First-principles data

## YNiCu, (110) slab, film thickness ~9 Å, plane indexed on the ordered lattice
DFT-PBEsol results
unit-cell edge length a: 5.404 Å
lattice parameter b: 7.103 Å
mean nearest-neighbor separation: 2.452 Å
vertical height h between the lowest and highest atoms: 7.943 Å

## Cs4CaF5 [I4/m], neutral interstitial calcium, 30 atoms per supercell
DFT-r2SCAN results
maximum atomic displacement in the host lattice: 2.918 Å

## K2NaScF6 [I4/m]
DFT-PBEsol results
volume per atom: 15.0 A^3/atom
experiment: K2NaScF6 (Fm-3m): volume 15.20 Å³/atom (diffraction)

## Pt3Cu4 (001) [C2/m], 12.2 Å thick
r²SCAN+SOC results
calculated band gap: 0.00 eV

## Y3Au2Zn3 (110) [Cmcm], 8.1 Å thick
DFT-HSE06 results
calculated band gap: 0.00 eV

## CaScS2 [R-3m]
DFT-PBEsol results
electronic density of states near the Fermi level (within about 0.4 eV): 0.396 states/eV per atom

## CuZnAs [Cmc21], silicon dopant on an arsenic site, 1/8 substitution
r²SCAN+D3(BJ)-ATM results
substitutional energy: 0.40 eV

## Sc6As3SeS2 [C2/m], neutral Sc vacancy (next to 3 As, 2 S and 1 Se), 36-atom cell
r²SCAN+SOC results
electronic density of states near the Fermi level (within about 0.4 eV): 0.316 states/eV per atom

## RhCoNi4Al6 [Pmm2]
HSEsol results
electronic density of states near the Fermi level (within about 0.4 eV): 0.233 states/eV per atom
spin polarization around the Fermi energy: 1.95 %
highest spin magnetic moment among all atomic sites: 1.411 μ_B

## InAl4P4As (11-20) [R3m], 4.0 Å thick
DFT-HSE06 results
calculated minimum direct band gap: 2.963 eV

## copper(II) aluminate (CuAl2O4) [Fddd], germanium dopant on a copper site, 1/4 substitution
DFT-HSE06 results
remark: doubtful: the run may have ended in a false, metastable or unconverged electronic or spin state
spin polarization around the Fermi energy: -99.72 %
highest spin magnetic moment among all atomic sites: 0.406 μ_B

## disilicon carbide (Si2C) [I-4m2], arsenic dopant on a silicon site (next to 4 C), 1/20 substitution
DFT-HSE06 results
substitutional energy: 3.05 eV

## Y2RhGa3, (10-10) slab, about 14 Å thick, orientation given in the ordered crystal's axes, with aluminum in place of the outermost gallium
HSEsol results
calculated band gap: 0.00 eV

## LaScPd2Ga2 [P-3m1]
DFT-r2SCAN results
heat of formation: -0.91 eV atom⁻¹

## ScIrRh6 [Fm-3m], lutetium dopant on a scandium site, 1/4 substitution
DFT-r2SCAN results
electronic density of states near the Fermi level (within about 0.4 eV): 0.870 states/eV per atom

## Au3GeSb [P-1]
HSEsol results
electronic density of states near the Fermi level (within about 0.2 eV): 0.276 states/eV per atom